DFT results

At the r2SCAN meta-GGA level, CoB (P63/mmc) shows a resistivity from phonons at 300 K (in the basal plane) of 8.183 μΩ cm, a resistivity from phonons at 300 K (along c) of 4.464 μΩ cm, an electron-phonon coupling constant λ of 0.116 and an electrons' mean free path at 300 K of 24.75 nm. Experiment gives CoB (Pnma) a resistivity of 76 μΩ cm (298 K).

At the DFT (PBEsol) level, TiP-type ZrAs (P63/mmc starting geometry) shows a resistivity from phonons at 300 K (in the basal plane) of 27.63 μΩ cm, a resistivity from phonons at 300 K (along c) of 40.42 μΩ cm, an electron-phonon coupling constant λ of 0.216 and an electrons' mean free path at 300 K of 9.738 nm. Measurements on it find a resistivity of 393 μΩ cm (powder, 300 K, four-lead).

According to r2SCAN meta-GGA, V$_2$NbMoC$_3$ (vanadium niobium molybdenum carbide) (R3m, rhombohedral) has a resistivity from phonons at 300 K (in the basal plane) of 49.58 μΩ cm, a resistivity from phonons at 300 K (along c) of 95.82 μΩ cm, an electron-phonon coupling constant λ of 0.510 and an electrons' mean free path at 300 K of 2.848 nm.

At the r2SCAN meta-GGA level, the Pd-Au-Cu compound PdAuCu (I4mm, tetragonal) shows a resistivity from phonons at 300 K (in the basal plane) of 2.180 μΩ cm, a resistivity from phonons at 300 K (along c) of 2.189 μΩ cm, an electron-phonon coupling constant λ of 0.095 and an electrons' mean free path at 300 K of 50.94 nm.

At the r2SCAN meta-GGA level, the La-Cu-Al compound LaCuAl$_3$ (I4mm, tetragonal) (with the lattice vectors of LaAuAl$_3$) shows a resistivity from phonons at 300 K (in the basal plane) of 15.47 μΩ cm, a resistivity from phonons at 300 K (along c) of 23.25 μΩ cm, an electron-phonon coupling constant λ of 0.283 and an electrons' mean free path at 300 K of 13.04 nm.

According to DFT (PBEsol), Hf$_2$CSn (R3m, rhombohedral) has a resistivity from phonons at 300 K (in the basal plane) of 10.92 μΩ cm, a resistivity from phonons at 300 K (along c) of 31.99 μΩ cm, an electron-phonon coupling constant λ of 0.352 and an electrons' mean free path at 300 K of 11.21 nm.

According to r2SCAN meta-GGA, Hf$_3$ZrN$_2$S$_2$ (P3m1, trigonal) has a resistivity from phonons at 300 K (in the basal plane) of 26.10 μΩ cm, a resistivity from phonons at 300 K (along c) of 75.96 μΩ cm, an electron-phonon coupling constant λ of 0.788 and an electrons' mean free path at 300 K of 3.762 nm.

According to r2SCAN meta-GGA, the V-In compound V$_2$In (I4/mmm, tetragonal) has a resistivity from phonons at 300 K (in the basal plane) of 11.86 μΩ cm, a resistivity from phonons at 300 K (along c) of 78.37 μΩ cm, an electron-phonon coupling constant λ of 0.271 and an electrons' mean free path at 300 K of 7.453 nm.

According to r2SCAN meta-GGA, HfZrInN (hafnium zirconium indium nitride) (P$\bar{3}$m1, trigonal) has a resistivity from phonons at 300 K (in the basal plane) of 25.68 μΩ cm, a resistivity from phonons at 300 K (along c) of 42.62 μΩ cm, an electron-phonon coupling constant λ of 0.440 and an electrons' mean free path at 300 K of 7.111 nm.

At the DFT (PBEsol) level, Y$_3$GaN (yttrium gallium nitride) (Pm$\bar{3}$m, cubic) (uniaxially strained by -0.8% along [001]) shows a resistivity from phonons at 300 K (in the basal plane) of 25.13 μΩ cm, a resistivity from phonons at 300 K (along c) of 25.07 μΩ cm, an electron-phonon coupling constant λ of 0.229 and an electrons' mean free path at 300 K of 9.313 nm.

At the r2SCAN meta-GGA level, the Sr-Cu-In-Sn compound SrCuIn$_2$Sn (I4mm, tetragonal) (with the lattice vectors of SrAgIn$_2$Sn) shows a resistivity from phonons at 300 K (in the basal plane) of 10.97 μΩ cm, a resistivity from phonons at 300 K (along c) of 49.28 μΩ cm, an electron-phonon coupling constant λ of 0.221 and an electrons' mean free path at 300 K of 20.43 nm.

According to r2SCAN meta-GGA, the Ca-Zn-Al compound CaZn$_2$Al (R$\bar{3}$m, rhombohedral) has a resistivity from phonons at 300 K (in the basal plane) of 16.23 μΩ cm, a resistivity from phonons at 300 K (along c) of 41.99 μΩ cm, an electron-phonon coupling constant λ of 0.646 and an electrons' mean free path at 300 K of 6.192 nm.